Calculated properties

At the HSE06 level, Sr2Si5N8 (Pmn21) shows a calculated smallest valence-to-conduction band separation at the same k-point of 4.54 eV, a calculated electronic band gap E_g with SOC included of 4.49 eV, a density of 3.91 g/cm^3 and an energy above the lowest-energy combination of other phases of -46 meV/atom. Experimentally, it has an optical gap of 4.4 eV (approximate, reflection spectrum).
At the HSE06 level, NaInCl4 (C2/m) shows a calculated smallest valence-to-conduction band separation at the same k-point of 4.62 eV.
According to HSE06, Cd2Zn2TeSe3 (C2) has a calculated smallest valence-to-conduction band separation at the same k-point of 1.70 eV, a density of 5.47 g/cm^3 and an energy above the lowest-energy combination of other phases of 27 meV/atom.
At the HSE06+D3 level, AgCd2InS4 (Pmn21) shows a calculated smallest valence-to-conduction band separation at the same k-point of 1.96 eV, a calculated electronic band gap E_g with SOC included of 1.95 eV, a density of 4.95 g/cm^3 and an energy above the lowest-energy combination of other phases of 1 meV/atom.
At the HSE06 level, Cs2Zr(BO3)2 (R-3m) shows a calculated smallest valence-to-conduction band separation at the same k-point of 5.19 eV and a calculated electronic band gap E_g with SOC included of 5.19 eV.
According to HSE06, PbHfO3 (R-3) has a calculated smallest valence-to-conduction band separation at the same k-point of 4.72 eV. Experimentally, PbHfO3 (perovskite, Pbam) has a band gap of 3.4 eV (optical measurement).
At the HSE06 level, Cd4MnTe5 (I-4) shows a calculated smallest valence-to-conduction band separation at the same k-point of 1.92 eV and a calculated electronic band gap E_g with SOC included of 1.71 eV. Experiment gives Cd0.8Mn0.2Te (alloy, F-43m) a band gap of 1.9 eV (0 K, band-edge photoluminescence). Experiment gives Cd4MnTe5 (alloy, F-43m) a band gap of 1.72 eV (UV-visible-NIR absorption edge).
At the HSE06 level, Dy3GaO6 (Cmc21) (remark: 4f levels left out) shows a calculated smallest valence-to-conduction band separation at the same k-point of 5.46 eV.
According to HSE06, In5As3S3 (Cm) has a calculated smallest valence-to-conduction band separation at the same k-point of 1.50 eV and a calculated electronic band gap E_g with SOC included of 1.45 eV.
At the HSE06 level, Y2Te3 (Fddd) shows a calculated smallest valence-to-conduction band separation at the same k-point of 1.17 eV and a calculated electronic band gap E_g with SOC included of 0.85 eV.
At the HSE06 level, orthorhombic InS (Pnnm) shows a calculated smallest valence-to-conduction band separation at the same k-point of 2.45 eV and a calculated electronic band gap E_g with SOC included of 1.88 eV. Measurements on it find a smallest direct gap of 2.58 eV (orthorhombic, single crystal, 10 K, optical absorption) and a band gap of 1.9 eV (orthorhombic).
At the HSE06 level, TlCaCl3 (Pnma) shows a calculated smallest valence-to-conduction band separation at the same k-point of 5.42 eV.